Simulation summary

CaPbTi2O6 (space group Imm2) was studied in DFT-PBEsol (remark: doubtful), where its effective mass of electrons equals 0.85 m₀.
Within PBE+D3(BJ), Mo3ReS8 (space group #25) is found to have a lattice parameter a of 3.132 Å, a cell parameter along the b axis of 12.04 Å, a lattice parameter c of 5.449 Å, a density of 5.905 g/cm^3, a ⟨d$_{NN}$⟩ of 2.392 Å and a shortest Mo–X distance (X in the first shell) of 2.397 Å.
tetragonal RuCoNi (space group #107) (fixed FeCoNi cell) was studied in DFT (LDA), where its total magnetic moment per atom equals 0.00 μ_B/atom.
Within DFT-PBEsol, SnSiO4 (space group Pc) is found to have a shortest Sn–X distance (X in the first shell) of 1.939 Å and a maximum first-shell bond length around tin of 1.946 Å.
monoclinic InGaAs$_2$ (space group #8) (uniaxial [010] strain of +0.8%) was studied in DFT-PBEsol, where its lattice parameter a equals 13.76 Å, its cell parameter along the b axis equals 4.181 Å, its lattice parameter c equals 11.73 Å, its density equals 5.455 g/cm^3, its ⟨d$_{NN}$⟩ equals 2.498 Å and its shortest As–X distance (X in the first shell) equals 2.437 Å.
Within MACE-MPA-0 (machine-learned potential), trigonal Mg$_2$Hg$_3$Zn$_3$S$_8$ (space group #156) (+2% (0001) biaxial strain, out-of-plane dimension fixed) is found to have an energy relative to the unstrained structure of 7.001 meV atom⁻¹ and a mean in-plane stress (negative in compression) of 2.283 GPa.
trigonal Al$_2$B$_4$N$_5$As (space group #156) (pressure: 1.5 GPa) was studied in PBE+D3(BJ), where its ΔV/V$_0$ equals -3.447 %.
Within DFT-PBEsol, tetragonal TiSn$_3$O$_6$ (space group #123) is found to have a heat of formation of -1.83 eV per atom.
Within MACE-MPA-0 (machine-learned potential), GaAlSbAs (space group R3m) is found to have a frequency of the lowest Γ-point optical mode (negative values denote imaginary frequencies) of 55.36 cm-1.
monoclinic TaNbP$_2$ (space group #7) (Pc atomic arrangement with 38% mixed pairs) was studied in LAK (remark: doubtful: it includes the strain energy of another functional's geometry), where its heat of formation equals -0.98 eV per atom.
When LiCoF4 (P21/c) is measured, the ordered moment is 3.62 μB (for Co, 2 K, neutron powder diffraction). LiCoF4 (space group P21/c) was studied in RPBE (remark: not the ground state), where its max. atomic spin moment m$_s$ equals 3.105 Bohr magnetons.
Within PBE+U, triclinic V$_4$TlO$_8$ (space group #1) is found to have a max. atomic spin moment m$_s$ of 1.840 Bohr magnetons.